Calculations on tetragonal Ru1 Y3 Zn2 in P4/mmm, tetragonal with r2SCAN yield a density of states N(E) averaged over approximately EF ± 0.2 eV of 0.725 states/eV per atom, a Drude ħω_p (rms average over x, y and z) of 4.755 eV, a ħω_p,ab of 4.916 eV, an unscreened plasma frequency along c of 4.415 eV, a ρ × λ (directional average) of 11.33 10⁻¹⁶ Ω m² and an in-plane ρ0 × λ (⊥ c) of 10.48 10⁻¹⁶ Ω m².
With r2SCAN, we obtain for cubic Ca1 H6 Ir1 Na1 in F-43m, cubic a theoretical band gap of 3.83 eV.
With HSE06, we obtain for monoclinic As1 Ge2 Mg2 P3 in C2, monoclinic a mass density of 3.313 g/cm3, a nearest-neighbor distance averaged over all atoms of 2.394 Å, a unit cell dimension a of 12.17 Å, a b lattice parameter of 5.792 Å, a unit-cell edge length c of 5.832 Å and a β (conventional cell) of 118.1 °.
With optB88-vdW, we obtain for tetragonal Ba1 Cu1 Sn3 in I4mm, tetragonal a density of states N(E) averaged over approximately EF ± 0.2 eV of 0.305 states/eV per atom, a Hill-averaged shear modulus GH of 19.87 GPa, an isotropic Young's modulus in the Voigt–Reuss–Hill (VRH) scheme of 52.34 GPa, a single-crystal elastic constant C11 of 64.81 GPa, a single-crystal elastic constant C12 of 46.67 GPa and a single-crystal elastic constant C13 of 31.69 GPa.
Calculations on tetragonal As2 N1 Sr4 in I4/mmm, tetragonal with HSE06 yield a theoretical band gap of 0.00 eV.
With optB88-vdW, we obtain for monoclinic Cl6 Cu3 K2 Rb1 in C2/m, monoclinic a mean atomic volume of 36.4 Å³ per atom.
With PBEsol+DMFT, we obtain for RhGa2In in I-4m2 a largest lasting magnetic moment of any d shell in the paramagnetic regime of 0.093 μ_B, a largest unscreened (instantaneous) d-shell local moment of 1.157 μ_B and a mass enhancement factor of 1.077.
With LDA, we obtain for trigonal Mg2 S1 Se3 Zn2 in P3m1, trigonal (-2% uniaxial strain along [11-20]) a theoretical band gap of 1.32 eV.
Calculations on orthorhombic Al2 As1 Bi4 Ga3 in Imm2, orthorhombic with r2SCAN yield an E_form of -0.08 eV per atom.
Calculations on hexagonal As1 Ba1 Si1 in P-6m2, hexagonal with vdW-DF3-opt2 yield a density of states N(E) averaged over approximately EF ± 0.2 eV of 0.486 states/eV per atom and a mean magnitude of the group velocity on the Fermi surface of 6.358 10⁵ m/s.
Calculations on monoclinic Ga2 Ge3 La4 Sn3 in C2, monoclinic with HISS yield a theoretical band gap of 0.00 eV.
Calculations on tetragonal Pd1 Rh1 Ti4 in P4/mmm, tetragonal with MACE-MPA-0 (machine-learned potential) (remark: without LO-TO splitting) yield a top zone-centre optical mode of 332 cm-1.
Calculations on orthorhombic Ni2 W1 in Immm, orthorhombic (+1% biaxial strain in the (001) plane) with r2SCAN yield a lowest ω_opt(Γ) (< 0 if imaginary) of 134.1 cm-1.
With PBEsol, we obtain for Zn2InPN4 in I-4 a lowest ω_opt(Γ) (< 0 if imaginary) of 148.7 cm-1, a direction-averaged optical dielectric constant of 5.987 and a mean long-wavelength refractive index of 2.447.
Calculations on monoclinic Mo4 W1 in C2/m, monoclinic with PBEsol (remark: without LO-TO splitting) yield a top zone-centre optical mode of 253 cm-1.
Calculations on AlN in Fm-3m (-3.6% biaxial strain in the (001) plane) with WC yield a mean atomic volume of 8.0 Å³ per atom. Experiment gives unstrained AlN (P63mc) a volume of 10.43 Å³/atom (diffraction).
Calculations on BeZnTe2 in Pmn21 (+2.4% uniaxial strain along [001]) with HSE06 yield a theoretical min. direct gap of 2.770 eV.
Calculations on monoclinic Mg3 Nb2 O8 in C2/m, monoclinic (-1.5% uniaxial strain along [001]) with HISS (remark: without LO-TO splitting) yield a top zone-centre optical mode of 900 cm-1.
Calculations on scheelite-type calcium wolframate (+2.25% shear strain between [110] and [001]) with HSE06 yield a theoretical min. direct gap of 5.827 eV, a strain energy Es of 0.637 meV atom⁻¹ and a shear component of the stress tensor of 0.690 GPa.
Calculations on BaCaBiPO6 in R3 with PBEsol yield a theoretical band gap of 2.74 eV.
With HSEsol, we obtain for Heusler TiRu2Sn in Fm-3m a theoretical band gap of 0.65 eV.
With PBEsol, we obtain for hexagonal Ag1 Ti5 in P-6m2, hexagonal (remark: doubtful) a ρ × λ parallel to the c axis of 75.74 10⁻¹⁶ Ω m².
Calculations on rhombohedral Al1 As1 Cd1 Se1 in R3m, rhombohedral with r2SCAN yield an E_form of -0.68 eV per atom.
With PBEsol, we obtain for orthorhombic Hf1 O1 Ti2 in Cmmm, orthorhombic a density of states N(E) averaged over approximately EF ± 0.2 eV of 0.513 states/eV per atom, a mean magnitude of the group velocity on the Fermi surface of 3.305 10⁵ m/s, a Hill-averaged shear modulus GH of 100.2 GPa, an isotropic Young's modulus in the Voigt–Reuss–Hill (VRH) scheme of 249.2 GPa, a Poisson's ratio νH in the Hill approximation of 0.243 and an isotropic aggregate VP of 5.892 km s⁻¹.